formula, space group, system, method, remark, result, experimental value
rhombohedral potassium niobium oxide, #160, -, r²SCAN, -, computed band gap 2.7 eV, -
Al2SSe2, Cc, -, r²SCAN, -, mean electronic relative permittivity 4.987; long-wavelength refractive index (mean over directions) 2.233, -
tetragonal LuTi2Ga4, #139, -, HSE12+SOC, -, density of states within about 0.2 eV of the Fermi level 0.388 states/eV per atom, -
CrPt, P4/mmm, -, MACE-MPA-0 (machine-learned potential), not the ground state, volume 14 Å³ per atom, -
Ag2AlGaS4, I-4, -, PBEsol, -, electron effective mass 0.18 electron masses, -
monoclinic Au2CdGeSe2Te2, #5, -, LDA, -, formation energy 0.0 eV per atom, -
tetragonal CaIn2Se4, #97, -, WC, -, formation energy -0.9 eV per atom, -
tetragonal SrAuLiSi2, #119, -, WC, -, density of states within about 0.2 eV of the Fermi level 0.334 states/eV per atom, -
hexagonal ZrPdSn, #186, -, PBEsol, -, formation energy -0.8 eV per atom, -
monoclinic Zr3TiN4O2, #8, -, LDA, doubtful: it includes the strain energy of another functional's geometry, energy of mixing from Ti2N2O and Zr2N2O in the C2/m structure -10.93 meV/atom, -
monoclinic WRuN, #10, -, HSE06, -, density of states within about 0.2 eV of the Fermi level 0.372 states/eV per atom, -
trigonal Au2Ga2S3Se, #156, at a pressure of 3 GPa, r2SCAN+D3(BJ), -, volume 22 Å³ per atom, -
rhombohedral Sr3VAsO8, #160, -, rev-vdW-DF2, -, formation energy -2.8 eV per atom, -
monoclinic In3GaTe2SeS, #8, -, HSE06+D3(BJ), -, computed smallest direct gap 1.136 eV, -
cubic Al3InSb4, #215, -, PET-MAD-S 1.6+D3(BJ) (machine-learned potential), -, volume 30 Å³ per atom, -
monoclinic KHClI, #6, -, PBEsol, -, formation energy -1.1 eV per atom, -
orthorhombic CN2OS2, #19, at a pressure of 4 GPa, HSE06+D3(BJ), -, lowest optical phonon at the zone centre (negative if imaginary) 64.79 cm⁻¹, -
rhombohedral zinc silicon nitride (ZnSiN2), #166, +1.6% uniaxial deformation along [0001], PET-MAD-S 1.6 (machine-learned potential), -, volume 9 Å³ per atom, -
Y2CrN, R-3m, +3% biaxial strain in the (0001) plane, r²SCAN, -, volume 21 Å³ per atom, -
cubic magnesia (MgO), #225, -, PBEsol, -, shear modulus (Hill average) 127.6 GPa; Young's modulus (Hill average) 302.8 GPa; elastic constant C11 300.1 GPa; elastic constant C12 91.66 GPa; elastic constant C44 146.0 GPa, "shear modulus = 130.3 GPa (periclase, 298 K), Young's modulus = 300 GPa (rock-salt), C11 = 286 GPa (single crystal, 293 K, ultrasonic), C12 = 95 GPa (periclase, single crystal), C44 = 156.2 GPa (single crystal, ultrasonic)"
hexagonal TiTaAlN, #187, -, PET-MAD-S 1.6 (machine-learned potential), without LO-TO splitting, highest zone-center phonon 520 cm⁻¹, -
tetragonal Ga6P2As3Sb, #115, -, r²SCAN, -, computed band gap 0.9 eV, -
Ca2RuIrGaSi, Pmm2, -, PBEsol, -, bulk modulus 65 GPa, -
hexagonal AlAu, #187, (3+3) SL, SCAN+rVV10, -, density of states within about 0.4 eV of the Fermi level 0.321 states/eV per atom, -
Ir2NiCuAl4, Cmmm, -, PBEsol, -, bulk modulus 194 GPa, -
monoclinic Mg3Hg3Se2S4, #8, -, PBEsol, -, bulk modulus 54 GPa, -
tetragonal potassium azide (KN3), #123, -, LDA, -, volume 15 Å³ per atom, KN3 (I4/mcm): volume = 16.62 Å³/atom (diffraction)
trigonal AgIn2SnBi, #156, -, MS2, -, density of states within about 0.2 eV of the Fermi level 0.472 states/eV per atom, -
Cu4Si, I-42m, -, PBEsol, -, density of states within about 0.2 eV of the Fermi level 0.165 states/eV per atom; elastic constant C11 126.7 GPa; elastic constant C12 138.9 GPa; elastic constant C13 129.3 GPa; elastic constant C33 178.5 GPa; elastic constant C44 31.06 GPa, -
orthorhombic HgZn2S2Se, #44, -, r²SCAN, -, computed smallest direct gap 0.975 eV, -
monoclinic Sr2AuBiO6, #12, -, LDA, -, computed smallest direct gap 1.489 eV, -
tetragonal Co8Sn, #139, -, SOGGA, -, density of states within about 0.2 eV of the Fermi level 0.989 states/eV per atom; spin polarisation near the Fermi level -55.54 %; largest spin moment on one atom 1.425 μB, -